Task: estimate the r²SCAN result for Y2Pt4ZnPb3 (space group P-4m2) (constrained to the Y2Pt4ZnGa3 lattice).
Answer: optical reflectivity at a wavelength of 589 nm 49.22 %, optical constant n at 589 nm 2.120, imaginary refractive index (589 nm) 2.639, optical constant n at 193 nm 1.693 and imaginary refractive index (193 nm) 1.755

Q: What does HSE06+BSE give for massicot (lead(II) oxide)?
A: The optical reflectivity at a wavelength of 589 nm is 24.65 % and the optical constant n at 589 nm is 2.972.
Experimentally, PbO (Pbcm) has a refractive index of 2.61 (mineral optics).